Cs3RbSe2 (Fmmm) by r²SCAN => mean electron mass 0.34 electron masses
Co$_3$Cs$_2$CuF$_{12}$ (R-3m) by PBE+U => largest spin moment on one atom 3.130 μB
ReTe2Cl12 (P-1), -1.2% uniaxial strain along [001] by rev-vdW-DF2 => largest spin moment on one atom 2.188 μB, energy relative to the unstrained cell 0.445 meV/atom, uniaxial stress, positive in tension -0.286 GPa
Ni$_2$Si$_3$Ti (R3m) by PBEsol => volume 14 Å³ per atom
Mg$_4$O$_8$SiSn (P3m1), +1% uniaxial strain along [1-100] by r²SCAN => volume 11 Å³ per atom
CuAu5In2 (Pmm2) by PBEsol => volume 17 Å³ per atom
CdIn$_2$O$_6$Si (R3), R3 order with 62% unlike pairs by WC (remark: doubtful: it includes the strain energy of another functional's geometry) => energy relative to the R-3 order -7.433 meV/atom
AlCu$_2$GaS$_4$ (I-4), +1.5% uniaxial strain along [110] by PBEsol => volume 18 Å³ per atom
Al$_5$CuTi$_4$ (P4/mmm), +1.5% shear strain between [001] and [110] by r²SCAN => mean distance to the nearest neighbour 2.728 Å, shortest distance from Al to its first shell of neighbours 2.545 Å, longest distance from Al to its first shell of neighbours 2.872 Å
wolframite-type scandium tantalate, -2.4% uniaxial strain along [010] by evGW0@r2SCAN => theoretical band gap 6.4 eV
AuCu$_3$ (Pmm2) by OFR2 => volume 13 Å³ per atom [experiment: AuCu3 (Pm-3m): volume = 13.08 Å³/atom (diffraction)]
N$_2$Si (Pa-3), -2.4% uniaxial strain along [001] by r²SCAN => volume 7 Å³ per atom
B$_2$Nb$_3$ (P4/mbm), +2.4% biaxial strain in the (001) plane, other dimensions held by r²SCAN => theoretical band gap 0.0 eV [experiment: unstrained B2Nb3 (P4/mbm): band gap = 0 eV (metallic, no gap)]
C$_3$Ti$_2$V$_2$ (R3m) by WC => volume 10 Å³ per atom
Ag2HfSeO6 (Fm-3m), on the lattice of Ag2HfTeO6 by mBJ (remark: doubtful) => hole mass (harmonic mean over directions) 2.876 m_e
Hg$_5$MgTe$_6$ (P3m1) by MN15 => theoretical band gap 0.6 eV
Al$_3$BGaP$_5$ (R3m) by HSE06 => theoretical band gap 1.9 eV
AlCu$_3$GaHf$_2$Ni (P3m1), +0.75% biaxial strain in the (0001) plane by r²SCAN => density of states within about 0.4 eV of the Fermi level 0.391 states/eV per atom, energy relative to the unstrained cell 1.457 meV/atom, mean in-plane stress, positive in tension 2.307 GPa
BeCaO$_2$ (I-42d) by HSE06 => energy of formation -2.8 eV per atom
LiO$_2$Sb (P4/nmm) by HSE06+D3 => theoretical band gap 1.7 eV
GeHf$_2$O$_8$Zr (Cmmm) by M06-SX => theoretical band gap 4.7 eV
GaMg$_2$ (C2/m) by r²SCAN => density of states within about 0.2 eV of the Fermi level 0.321 states/eV per atom, energy relative to the P-62c structure 84.13 meV/atom
NiCu2 (Cmcm) by HSE06 => theoretical band gap 0.0 eV
Au$_2$S$_2$SiTe$_2$Zn (C2) by rMGGAC => theoretical smallest direct gap 2.138 eV